When rhombohedral KSbN$_2$O$_8$ (R$\bar{3}$) (biaxially strained by -3% in the (0001) plane) is calculated with PBE, the V/N is 12.0 Å³ per atom.
When tetragonal V$_2$MoS$_6$ (P4$_2$/mnm) (under 5 GPa pressure) is calculated with r2SCAN, the V/N is 17.1 Å³ per atom.
When tetragonal WCu (P4/nmm) (biaxially strained by +1.6% in the (100) plane) is calculated with PBEsol, the V/N is 14.1 Å³ per atom.
When tetragonal PZO (P4mm) is calculated with MACE-MPA-0 (machine-learned potential), the V/N is 15.2 Å³ per atom. When PbZrO3 (Pbam) is measured, the volume is 14.25 Å³/atom (300 K, diffraction).